HfTiNb2N4 [Pmm2] (under biaxial strain of +0.75% in the (001) plane) was studied in DFT-PBEsol, where its volume equals 10.5 Å³/atom.
tin [P63/mmc] was studied in PET-OMat-S (machine-learned potential), where its volume equals 36.8 Å³/atom. As measured, Sn (I41/amd) has a volume of 27.06 Å³/atom (298 K, diffraction).
Within GFN1-xTB (tight binding), Ga5AlN6 [Cm] is found to have a bulk modulus of 98 GPa.
Zr2MoHfSi4 [Pm] was studied in SCAN, where its volume equals 16.4 Å³/atom.
Within PET-OMat-S (machine-learned potential), In4AlAs3Sb2 [Cm] (remark: without LO-TO splitting) is found to have a highest zone-center phonon of 316 cm-1.
Within DFT-PBE, ordered Ta0.5Nb0.5C [P-6] is found to have a density of states within about 0.4 eV of the Fermi level of 0.511 states/eV per atom.
Within DFT-PBE, ordered Sr0.5Ca0.5O [P4/mmm] is found to have a volume of 15.9 Å³/atom.
MnFe6Co [P4/mmm] (under biaxial strain of -1.5% in the (001) plane) was studied in MEAM (force field), where its energy relative to the unstrained cell equals 3.002 meV/atom and its mean in-plane stress, positive in tension equals -2.623 GPa.